Simulation summary

Task: estimate the BEEF-vdW result for tetragonal Ta-W-Ru compound TaWRu6 (space group P4/mmm).
Answer: V/N 14.7 Å³ per atom

Task: estimate the GGA-PBEsol result for tetragonal O5Pr2S2Sn2 (space group I4/mmm).
Answer: V/N 16.8 Å³ per atom

Q: What does HSE06 hybrid DFT give for tetragonal Ta-V compound Ta5V (space group P4/mmm)?
A: The V/N is 17.3 Å³ per atom.

Task: estimate the r2SCAN+SOC result for tetragonal CN2Nb2Ti (space group I4mm).
Answer: V/N 10.6 Å³ per atom

Task: estimate the GGA-PBEsol result for orthorhombic AgK2LiSeTe (space group I212121).
Answer: V/N 27.0 Å³ per atom

Task: estimate the HSE06 hybrid DFT result for cubic Ba2IrNiO6 (barium iridium nickel oxide) (space group Fm-3m) (+1% isotropic strain within the (001) plane).
Answer: V/N 13.1 Å³ per atom

Task: estimate the PET-MAD-S 1.6 (machine-learned potential) result for tetragonal K2Ba2BiSb (potassium barium bismuth antimonide) (space group P-4m2).
Answer: V/N 47.6 Å³ per atom

Task: estimate the GGA-PBEsol result for hexagonal LiVTe2 (lithium vanadium telluride) (space group P63/mmc) (+2% isotropic strain within the (0001) plane).
Answer: V/N 21.3 Å³ per atom

Task: estimate the PET-OMAD-S (machine-learned potential) result for SrPd2SiP (space group I4mm).
Answer: V/N 17.5 Å³ per atom

Task: estimate the rev-vdW-DF2 result for cubic Bi3In4Sb (space group P-43m).
Answer: V/N 38.4 Å³ per atom

Task: estimate the PET-OMat-S (machine-learned potential) result for NaAlO2 (space group I-42d).
Answer: V/N 12.6 Å³ per atom

Task: estimate the vdW-DF-cx result for LaTiCu2Ga (space group I-4m2).
Answer: V/N 18.2 Å³ per atom

Task: estimate the GGA-PBEsol result for cubic BeO2 (beryllium oxide) (space group Pa-3) (-1% isotropic strain within the (001) plane).
Answer: V/N 6.4 Å³ per atom

Q: What does GGA-PBEsol give for Li2Mg2TlGaO6 (space group C2) (+0.75% biaxial strain in the (001) plane)?
A: The V/N is 10.0 Å³ per atom.

Task: estimate the GGA-PBEsol result for wurtzite GaP.
Answer: V/N 20.1 Å³ per atom
Measurements on GaP (F-43m) find a volume of 20.24 Å³/atom (diffraction).

Task: estimate the GGA-PBEsol result for cubic Cs2BaSrF6 (cesium barium strontium fluoride) (space group Fm-3m).
Answer: V/N 23.2 Å³ per atom

Task: estimate the optB86b-vdW result for cubic Rh-Li-Cu compound RhLiCu4 (space group F-43m).
Answer: V/N 12.7 Å³ per atom

Task: estimate the GGA-PBEsol result for tetragonal Cs4TlI5 (cesium thallium iodide) (space group I4).
Answer: V/N 52.8 Å³ per atom

Q: What does HSE06 hybrid DFT give for tetragonal AsKLi2S4 (space group I-42m)?
A: The V/N is 22.6 Å³ per atom.

Q: What does r2SCAN+SOC give for tetragonal ZrVSb (zirconium vanadium antimonide) (space group I4/mmm)?
A: The V/N is 19.5 Å³ per atom.

Q: What does GGA-PBEsol give for tetragonal MgRuNi2C (magnesium ruthenium nickel carbide) (space group P4/mmm)?
A: The V/N is 11.4 Å³ per atom.

Task: estimate the DFT-LDA result for tetragonal Y-Pt-Ga compound Y3Pt2Ga (space group P4/mmm).
Answer: V/N 20.6 Å³ per atom

Q: What does r2SCAN+D3(BJ) give for tetragonal O2Si (space group I-42d) ([110] axis strained uniaxially by +1%)?
A: The V/N is 14.6 Å³ per atom.
When unstrained O2Si (P3121) is measured, the volume is 12.58 Å³/atom (diffraction).

Task: estimate the LAK result for A15 Nb3Pt (space group Pm-3n).
Answer: V/N 17.9 Å³ per atom
Experimentally, Nb3Pt (Pm-3n) has a volume of 16.96 Å³/atom (diffraction).